Calculated properties

* CuBiS2 in Pnma: PET-MAD-S 1.6 (machine-learned potential) volume 22 Å³/atom; vs expt.: volume 21.81 Å³/atom (diffraction)